DFT results

formula & symmetry & system & theory & remark & result & observed \\
\hline
bridgmanite (MgO$_{3}$Si) & Pnma, no. 62 & - & PBEsol & - & longest Si bond length in the first coordination shell 1.807 Å & - \\
Al$_{3}$AsP$_{2}$ & P3m1, no. 156 & - & PBE & - & unit cell dimension a 3.945 Å; c 9.667 Å; density 2.776 g/cm³; average nearest-neighbor distance 2.398 Å & - \\
epsilon-FeSi & P213 & -2% uniaxial strain along [001] & SevenNet-0 (machine-learned potential) & without LO-TO splitting & maximum zone-center phonon frequency (no LO-TO splitting) 408 cm-1 & unstrained FeSi (cubic, P213): highest zone-centre phonon 466 cm⁻¹ (single crystal, 20 K, infrared reflectivity with Kramers-Kronig analysis) \\
ClNTl$_{2}$ & Pmn2$_{1}$, no. 31 & - & HSE06@PBE & - & theoretical energy band gap 1.4 eV & - \\
MgO$_{4}$SnZn & Imma, no. 74 & P = 6 GPa & PET-OMAD-S (machine-learned potential) & - & atomic volume 11 Å^3/atom & - \\
CSi & Pmm2, no. 25 & (010) plane strained biaxially by -1.2% & r2SCAN & - & longest C bond length in the first coordination shell 1.882 Å; relative change in the (010) interplanar spacing 0.575 % & - \\
Ba2SrTi3O9 & Cmmm & - & r2SCAN & - & unit cell dimension a 5.618 Å; cell parameter along the b axis 16.84 Å; c 3.969 Å; density 5.749 g/cm³; average nearest-neighbor distance 2.142 Å; min. O–1NN distance 1.971 Å & - \\
InTe & C2/m, no. 12 & - & PBE+D3(BJ) & - & atomic volume 30 Å^3/atom & InTe (Fm-3m): volume 29.22 Å³/atom (diffraction) \\
ordered Si$_{0.5}$Ge$_{0.5}$ & Cm, no. 8 & +3% uniaxial deformation along [100] & PBEsol & - & longest Ge bond length in the first coordination shell 2.504 Å; average lateral strain -0.570 % & - \\
YPaO4 & I41/amd & +4.5% biaxial strain in the (001) plane & PBEsol & - & ε(0) 31 & - \\
LiN$_{2}$Ta & R$\bar{3}$m, no. 166 & - & MACE-MPA-0+D3(BJ) (machine-learned potential) & - & atomic volume 13 Å^3/atom & - \\
Cd2SeTe & P-4m2 & - & PBEsol & - & bulk elastic modulus 46 GPa & - \\